Computed values

| Compound | Symmetry | Case | Method | Remark | Result | expt. |
|---|---|---|---|---|---|---|
| YTi2Ga4 | I4/mmm | - | DFT (PBEsol) | - | volume 17.2 Å³ per atom | volume = 17.65 Å³/atom (diffraction) |
| intermetallic Mn₂Fe₃ | Fmmm | under 3 GPa | PBEsol+DMFT | - | calculated band gap 0.00 eV | - |
| GeClBr | C2/m | at 4 GPa | HSE06 hybrid DFT | - | calculated band gap 2.92 eV | - |
| CsCo₂P₂ (cesium cobalt phosphide) | I4/mmm | - | r2SCAN meta-GGA | without LO-TO splitting | top optical phonon 391 cm⁻¹ | - |
| intermetallic Rh₆CuNiAl₄ | I4/mmm | - | DFT (PBEsol) | - | density of states within about 0.4 eV of the Fermi level 0.710 states/eV per atom; spin polarisation near the Fermi level -26.26 %; largest spin moment on one atom 0.909 μB | - |
| KGeP | P6₃mc | - | HSEsol | - | calculated smallest direct gap 1.475 eV | - |
| intermetallic La₆InSn₃ | Pmm2 | - | DFT (PBEsol) | - | energy of formation -0.64 eV per atom | - |
| beta-SrGeP₂O₈ | - | - | DFT-LDA | - | energy of formation -2.62 eV per atom | - |
| MoN₂ (molybdenum nitride) | P6₃/mmc | +2.4% uniaxial deformation along [1-100], cell otherwise fixed | RS-DDH | - | calculated smallest direct gap 1.367 eV | - |
| intermetallic Nb₅Hf | C2/m | -1.5% uniaxial deformation along [100], cell otherwise fixed | HSE12s+SOC | - | calculated band gap 0.00 eV | - |
| Ba₃ZrSnPbO₉ | P3m1 | - | r2SCAN+rVV10 | doubtful: the cell and its end members may not have kept one structure | energy of mixing from Ba3Zr2PbO9 and Ba3Sn2PbO9 in the P-3m1 structure -11.15 meV/atom | - |
| Ga₃BP₃Bi | Amm2 | - | PET-OMat-S (machine-learned potential) | - | energy of formation -0.12 eV per atom | - |
| Hg5Se2Te3 | R3m | +1.5% uniaxial strain along [1-100] | DFT (PBEsol) | - | lowest optical phonon at the zone centre (negative if imaginary) 15.88 cm⁻¹ | - |
| CsRbCdZrO₄ | I-4 | - | DFT-LDA | - | bulk modulus 44 GPa | - |
| ordered AlSb₀.₅As₀.₅ | P4/mmm | under uniaxial strain of +2.4% in the [110] direction | r2SCAN meta-GGA | - | mean transverse strain -0.523 % | - |
| Zn₂GeO₄ | Imma | - | r2SCAN meta-GGA | - | density 6.028 g/cm³; mean distance to the nearest neighbour 1.873 Å; lattice constant a 5.863 Å; lattice constant b 11.83 Å; lattice constant c 8.496 Å; mean distance from the Ge site to its 4 nearest neighbours 1.775 Å | Zn2GeO4 (hexagonal, R-3): density = 4.82 g/cm³ |
| AgTaO₃ (silver tantalum oxide) | R-3 | - | BLYP | doubtful: it includes the strain energy of another functional's geometry | energy of formation -2.17 eV per atom | - |
| PbSn₄S₅ (lead tin sulfide) | R-3m | - | DFT (PBEsol) | - | lowest optical phonon at the zone centre (negative if imaginary) 32.72 cm⁻¹ | - |
| Rb₃BiF₆ (rubidium bismuth fluoride) | R3 | - | SCAN+rVV10 | - | mean electron mass 1.98 electron masses | - |
| BiSbS₃ | Pmn2₁ | same cell size and shape as BiSbSe₃ | HSE06+D3(BJ) | - | calculated band gap 1.80 eV | - |
| ordered In₀.₅Al₀.₅N | Pmc2₁ | ε_biax = -0.8% in the (010) plane | WC | - | calculated smallest direct gap 1.458 eV | In0.5Al0.5N (alloy, wurtzite, P63mc): optical gap = 2.56 eV (film, sputtered on sapphire, degenerate n-type 10^20-10^21 cm-3, Burstein-Moss shifted) |
| intermetallic LaAu₂AgZn₂ | P-3m1 | same cell size and shape as SrAu₂AgZn₂ | r2SCAN meta-GGA | - | resistivity times mean free path, ρλ (along c) 18.78 10⁻¹⁶ Ω m² | - |
| CoGe₂ (cobalt germanide) | Cmce | ε_biax = -1.5% in the (100) plane | PET-MAD-S 1.6 (machine-learned potential) | - | volume 13.8 Å³ per atom | - |
| Cd₄BeTe₅ (cadmium beryllium telluride) | R3m | - | r2SCAN meta-GGA | without LO-TO splitting | top optical phonon 461 cm⁻¹ | - |
| ZrRu₃B (zirconium ruthenium boride) | Pm-3m | - | RPA@r2SCAN | - | energy of formation -0.46 eV per atom | - |
| intermetallic Al₄LaY | F-43m | - | mBEEF | - | calculated band gap 0.00 eV | - |
| Na₂GeMoN₄ | I-4 | +1.6% uniaxial deformation along [001], cell otherwise fixed | DFT (PBEsol) | - | lowest optical phonon at the zone centre (negative if imaginary) 125.1 cm⁻¹; mean electronic relative permittivity 5.636; long-wavelength refractive index (mean over directions) 2.374; birefringence (extraordinary less ordinary index) 0.041 | - |
| intermetallic Zr₂AgAl | P4/mmm | - | DFT-LDA | - | volume 18.3 Å³ per atom | - |
| Bi₃SbO₂S₄ | Cm | - | r2SCAN+D3(BJ)-ATM | - | hole mass (harmonic mean over directions) 0.629 m_e | - |
| CrZrCN | R3m | - | HSE06 hybrid DFT | not the ground state | energy of formation -0.84 eV per atom | - |
| ordered Ga₀.₅Al₀.₅N | R-3m | under uniaxial strain of +0.8% in the [11-20] direction | DFT (PBEsol) | - | energy relative to the unstrained cell 0.758 meV/atom; uniaxial stress, positive in tension 3.559 GPa | - |
| Hf2TiSe4Te2 | P3m1 | +4.5% shear strain between [11-20] and [0001] | DFT-LDA | - | density of states within about 0.2 eV of the Fermi level 0.270 states/eV per atom | - |